DFT results

formula & symmetry & method & remark & E$_{form}$ [eV/atom] & experiment \\
\hline
tetragonal Ag2 Co1 Cu1 N2 Sr4 & I4/mmm & DFT (PBEsol) & - & -0.37 & - \\
tetragonal Al1 Mo1 Ni2 & P4/mmm & BLYP & - & -0.33 & - \\
rhombohedral In2 Ti3 & R$\bar{3}$m & DFT (PBEsol) & - & -0.14 & - \\
tetragonal Ir2 Si1 Zn1 & P4/mmm & r2SCAN meta-GGA & - & -0.49 & - \\
tetragonal Hf2 N3 Ti1 & I4/mmm & SevenNet-l3i5 (machine-learned potential) & - & -1.78 & - \\
CaMg2SeS2 & Immm & DFT (PBEsol) & - & -1.63 & - \\
pyrargyrite (Ag3SbS3) & R3c & PET-OMAD-S (machine-learned potential) & - & -0.13 & formation enthalpy -141 kJ/mol (at 298 K, by electromotive force measurements) \\
orthorhombic B4 Ta2 Ti1 Zr1 & Pmm2 & rev-vdW-DF2 & doubtful: it includes the strain energy of another functional's geometry & -0.82 & - \\
orthorhombic Au2 Cr1 & Fmmm & DFT-LDA & - & 0.18 & - \\
monoclinic Ge3 Si1 Sn2 & Cm & PET-OMAD-S (machine-learned potential) & - & 0.05 & - \\
trigonal S6 Ta1 Ti1 V1 & P3m1 & HSE06+D3(BJ) & - & -1.32 & - \\
rhombohedral As1 Sc2 Te1 & R$\bar{3}$m & r2SCAN+SOC & - & -1.53 & - \\
rhombohedral Be4 S5 Se3 Zn4 & R3m & r2SCAN meta-GGA & - & -0.97 & - \\
monoclinic F1 Rb1 Sn1 Te2 & P2$_1$/m & r2SCAN meta-GGA & - & -1.27 & - \\
tetragonal Ag1 Au2 Co1 In2 & P$\bar{4}$m2 & r2SCAN meta-GGA & not the ground state & 0.02 & - \\
Lu2GaTe & R-3m & optB88-vdW & - & -0.85 & - \\